Formula, Symmetry, Case, Functional, Remark, Top optical phonon [cm⁻¹], experiment
monoclinic Mg2Zn5O7, Cm, -, SevenNet-0 (machine-learned potential), without LO-TO splitting, 550, -
Be, P63/mmc, +1.6% biaxial strain in the (0001) plane, GGA-PBE, doubtful; without LO-TO splitting, 779, -
NaInO, F-43m, -, GGA-PBE, without LO-TO splitting, 181, -
monoclinic Zn4Te3S, Cm, -, PET-OMat-S+D3(BJ) (machine-learned potential), without LO-TO splitting, 272, -
MoS2, -, "atomically thin sheet, uniaxial ΔL/L_0 = +1.5% along the in-plane direction orthogonal to a shortest lattice vector", SevenNet-l3i5 (machine-learned potential), without LO-TO splitting, 466, -
rock-salt InP, -, -, GFN1-xTB (tight binding), without LO-TO splitting, 236, "InP (zinc blende (B3), F-43m): highest zone-centre phonon 306.9 cm⁻¹ (confocal micro-Raman)"
orthorhombic ZnSb, Pbca, -, GGA-PBEsol, without LO-TO splitting, 202, "highest zone-centre phonon 195 cm⁻¹ (orthorhombic, single crystal, infrared reflectivity)"
CuPt-ordered Ga2PAs, R3m, +1.5% uniaxial strain along [11-20], r2SCAN+D3(BJ), without LO-TO splitting, 361, -
beta-CsCl, -, -, PBE+D3(BJ), without LO-TO splitting, 99, "CsCl (Pm-3m): highest zone-centre phonon 101 cm⁻¹ (film, far-infrared transmission)"
Ti3VSi2Ge2, Pmmm, -, GGA-PBE, without LO-TO splitting, 355, -
Cd4Se3Te, P3m1, "+3% uniaxial strain along [0001], other dimensions held", r²SCAN, without LO-TO splitting, 185, -
zinc-blende GaN, -, pressure: 2 GPa, GGA-PBEsol, without LO-TO splitting, 542, GaN (F-43m) at ambient pressure: highest zone-centre phonon 552 cm⁻¹
rock-salt LuSe, Fm-3m, -, r²SCAN, without LO-TO splitting, 187, -
rhombohedral Ge4S7Se, R3m, -, GGA-PBE, without LO-TO splitting, 339, -
trigonal TiAlN2, P3m1, -, MACE-MPA-0 (machine-learned potential), without LO-TO splitting, 708, -
rhombohedral MgCdZn4S6, R3m, -, MACE-MPA-0 (machine-learned potential), without LO-TO splitting, 347, -